First-principles data

YSc2In2N5 (space group C2/c, #15) was studied in MACE-MPA-0 (machine-learned potential), where its bulk modulus B_0 equals 173 GPa.

CdZn6S7 (space group R3m) was studied in PET-OMat-S+D3(BJ) (machine-learned potential), where its bulk modulus B_0 equals 72 GPa.

RbNa2Cu3P2 (space group R-3m, #166) was studied in DFT-r2SCAN, where its bulk modulus B_0 equals 35 GPa.

Ti4WIn3 (space group P4/mmm, #123) was studied in MACE-MPA-0 (machine-learned potential), where its bulk modulus B_0 equals 114 GPa.

Within DFT-r2SCAN, Pd2Cd (space group C2/m, #12) is found to have a bulk modulus B_0 of 142 GPa.

Zr3W2 (space group I4/mmm, #139) (same cell size and shape as Ta3W2) was studied in DFT-PBEsol, where its bulk modulus B_0 equals 220 GPa.

Within PET-OMAD-S (machine-learned potential), ordered Hf0.75Ti0.25P (space group P-6m2, #187) (P-6m2 chemical order, 50% hetero-pairs) is found to have a bulk modulus B_0 of 146 GPa.

Within DFT-PBEsol, Mg2Zn4SeTe5 (space group P3m1, #156) (same cell size and shape as Cd2Zn4SeTe5) is found to have a bulk modulus B_0 of 45 GPa.

Within DFT-HSE06, RbLaS2 (space group R-3m, #166) is found to have a bulk modulus B_0 of 40 GPa.

Within PET-OMAD-S (machine-learned potential), ScCuSSe (space group C2/m) is found to have a bulk modulus B_0 of 68 GPa.

Y2MnZn4Ga3 (space group P-4m2) was studied in DFT-r2SCAN, where its bulk modulus B_0 equals 86 GPa.

Within SG4, Ag3AuS2 (space group R32, #155) is found to have a bulk modulus B_0 of 53 GPa.

Within DFT-PBEsol, Sc3Zn4Si2 (space group P-62m) is found to have a bulk modulus B_0 of 105 GPa.

MgNi2B2 (space group I4/mmm, #139) was studied in DFT-HSE06, where its bulk modulus B_0 equals 193 GPa.

Within DFT-r2SCAN, Pt3Au2Ga2 (space group R-3m, #166) is found to have a bulk modulus B_0 of 163 GPa.

Y4SeO2 (space group R-3m, #166) was studied in DFT-PBEsol, where its bulk modulus B_0 equals 97 GPa.

RhCo6Pt (space group P4/mmm, #123) was studied in MACE-MPA-0 (machine-learned potential), where its bulk modulus B_0 equals 204 GPa.

Within DFT-PBEsol, V2Al (space group Fmmm, #69) is found to have a bulk modulus B_0 of 165 GPa.

ordered NbW0.5Mo0.5 (space group P4/mmm, #123) was studied in DFT-r2SCAN, where its bulk modulus B_0 equals 235 GPa.

Within DFT-r2SCAN, LaAuIn5 (space group P4/mmm, #123) is found to have a bulk modulus B_0 of 61 GPa.

InS2 (space group P-3m1, #164) was studied in DFT-PBEsol, where its bulk modulus B_0 equals 65 GPa.

Within PET-MAD-S 1.6+D3(BJ) (machine-learned potential), KNaLiCu3P2 (space group R3m, #160) is found to have a bulk modulus B_0 of 45 GPa.

Gd2Sn2O7 (gadolinium stannate) (space group C2/m, #12) was studied in CHGNet 0.3.0 (machine-learned potential), where its bulk modulus B_0 equals 95 GPa. Experimentally, Gd2Sn2O7 (Fd-3m) has a bulk modulus of 192.8 GPa (powder, ultrasonic resonance).

Ti3MoZn2 (space group Cmmm, #65) was studied in DFT-r2SCAN, where its bulk modulus B_0 equals 135 GPa.